First-principles data

## Pt$_4$NbBa (F$\bar{4}$3m, #216)
revTPSS results
electronic density of states near the Fermi level (within about 0.2 eV): 1.162 states/eV per atom

## GaAuO$_2$ (P4mm, #99)
rev-vdW-DF2 results
cell volume per atom: 14.4 Å³ per atom

## 2H-WSe2 (P63/mmc), -3% biaxial strain in the (0001) plane
PET-OMAD-S+D3(BJ) (machine-learned potential) results
cell volume per atom: 18.0 Å³ per atom
observed: unstrained WSe2 (P63/mmc): volume 20.15 Å³/atom (diffraction)

## CaHF (F$\bar{4}$3m, #216), fixed CdHF cell
DFT-PBE results
mean nearest-neighbour distance: 2.327 Å
Ca-site bond length averaged over the 8 nearest neighbours: 2.327 Å

## Y2Si3O9 (P63/mcm)
MACE-MPA-0 (machine-learned potential) results
K$_0$: 123 GPa

## orthorhombic LaScO3 (Pnma), +4.5% uniaxial strain along [100]
MACE-MPA-0 (machine-learned potential) results
lowest ω$_{opt}$(Γ) (< 0 if imaginary): 85.09 cm⁻¹

## PdCo3GeSi3 (R3)
PET-OMat-S (machine-learned potential) results
lowest ω$_{opt}$(Γ) (< 0 if imaginary): 117.4 cm⁻¹

## SnSc$_2$O$_5$ (Pnma, #62)
SevenNet-l3i5 (machine-learned potential) results
cell volume per atom: 15.5 Å³ per atom